Computed values

[DFT-PBE] GeRuSi [F4̄3m]: density of states within about 0.2 eV of the Fermi level = 0.771 states/eV per atom, mean Fermi velocity = 4.800 10⁵ m/s
[DFT-PBEsol] K2HfF6 [C2/c], +2% biaxial strain in the (001) plane, other dimensions held: energy relative to the unstrained cell = 2.999 meV/atom, mean in-plane stress, positive in tension = 1.815 GPa
[DFT-PBE] TiGeO₄ [Cmmm], (001) in-plane biaxial strain of -1.6%: volume = 10.0 Å³/atom
[MACE-MPA-0 (machine-learned potential)] GeSi₁₃ [Cm], (001) in-plane biaxial strain of -3%: volume = 19.9 Å³/atom
[DFT-PBE] Mg₂HgIn₂Pb [Pm], (010) in-plane biaxial strain of -3%: density of states within about 0.4 eV of the Fermi level = 0.403 states/eV per atom
[WC] Ni₂TiO₄ [Fd3̄m]: mean electron mass = 2.58 m_e
[MACE-MPA-0 (machine-learned potential)] IrCu₂Al [P4/mmm]: lowest optical phonon at the zone centre (negative if imaginary) = 143.9 cm⁻¹
[EAM (force field)] Ta2MoCo9 [R3m]: lowest optical phonon at the zone centre (negative if imaginary) = 81.48 cm⁻¹
[PET-OMat-S (machine-learned potential)] TaCoAl2 [Fmmm], -1.6% uniaxial strain along [010]: volume = 14.7 Å³/atom
[DFT (LDA)] ReSTe [R3m]: density of states within about 0.2 eV of the Fermi level = 0.774 states/eV per atom, mean Fermi velocity = 3.059 10⁵ m/s
[DFT (r2SCAN)] ordered Mg₀.₇₅Zn₀.₂₅O [Pm3̄m], +2.25% shear, axes [001] and [110] (remark: doubtful): hole mass (harmonic mean over directions) = 0.945 m_e
[DFT-PBE] MgZnO2 [R3m], at 12 GPa (remark: without LO-TO splitting): top optical phonon = 592 cm-1
[DFT-PBEsol] MoN [P63/mmc], +0.8% uniaxial strain along [11-20]: lattice constant c = 11.29 Å, density = 9.251 g/cm³, mean distance to the nearest neighbour = 2.146 Å, shortest distance from Mo to its first shell of neighbours = 2.130 Å, longest distance from Mo to its first shell of neighbours = 2.194 Å, mean transverse strain = -0.184 %; vs measured: unstrained MoN (hexagonal): density = 9.2 g/cm³ (298 K)
[DFT-PBE] L10 NiZn [P4/mmm]: volume = 12.1 Å³/atom; vs measured: volume = 12.19 Å³/atom (diffraction)
[PBE+D3] Cd4Zn2Se3Te3 [Cm], -3.6% uniaxial strain along [010]: hole mass (harmonic mean over directions) = 0.130 m_e
[PET-OMat-S+D3(BJ) (machine-learned potential)] ordered W₀.₅Mo₀.₅S₁.₅Se₀.₅ [P3m1]: volume = 18.1 Å³/atom
[LAK] Zr2Ni2GeSi3 [Pm]: volume = 15.8 Å³/atom
[MACE-MPA-0 (machine-learned potential)] Co₂RhNiP₂ [P6̄2m], +2% axial strain along [0001] at fixed cross-section: energy relative to the unstrained cell = 3.558 meV/atom, uniaxial stress, positive in tension = 4.871 GPa
[DFT-PBE] Cu₃Al₅ [Pm], uniaxial strain ∥ [100]: +2%: lattice constant a = 4.671 Å, lattice constant b = 2.777 Å, lattice constant c = 9.148 Å, density = 4.632 g/cm³, mean distance to the nearest neighbour = 2.640 Å, shortest distance from Al to its first shell of neighbours = 2.564 Å
[DFT (LDA)] IrCoNiAl₃ [P3m1]: energy of formation = -0.73 eV/atom
[SevenNet-0 (machine-learned potential)] Bi2FeAlO6 [C2/m]: lowest optical phonon at the zone centre (negative if imaginary) = -195.3 cm⁻¹
[DFT-PBEsol] RuNiSi₄ [P4/mmm]: lowest optical phonon at the zone centre (negative if imaginary) = 131.4 cm⁻¹
[DFT-PBEsol] rock salt TiC: density of states at the Fermi level = 0.153 states/eV per atom
[SevenNet-0 (machine-learned potential)] CoNi3Si8 [Pm-3m], +4.5% shear strain between [001] and [110]: energy relative to the unstrained cell = 2.520 meV/atom, shear stress = 1.406 GPa
[HSE03] Ge2Ga2Te5 [P-3m1]: computed band gap = 0.00 eV
[DFT-PBE] Zr₃Ge₃N₈ [Imm2] (remark: doubtful): hole mass (harmonic mean over directions) = 2.643 m_e
[PET-OMAD-S (machine-learned potential)] MnP-type NiGe: volume = 13.1 Å³/atom; vs measured: volume = 13.40 Å³/atom (diffraction)
[DFT-PBEsol] Cu₆InSn [P4/mmm] (remark: doubtful): density of states within about 0.2 eV of the Fermi level = 0.308 states/eV per atom
[DFT (LDA)] Ti₂SiTe₆ [C2/m]: density of states within about 0.2 eV of the Fermi level = 0.465 states/eV per atom
[DFT-PBEsol] GeZrSi2O8 [I-4m2]: hole mass (harmonic mean over directions) = 1.988 m_e
[DFT-PBEsol] NbWCSi [Pmm2]: energy of formation = -0.11 eV/atom
[DFT (r2SCAN)] face-centered cubic Sb: volume = 27.0 Å³/atom; vs measured: volume = 24.49 Å³/atom (diffraction)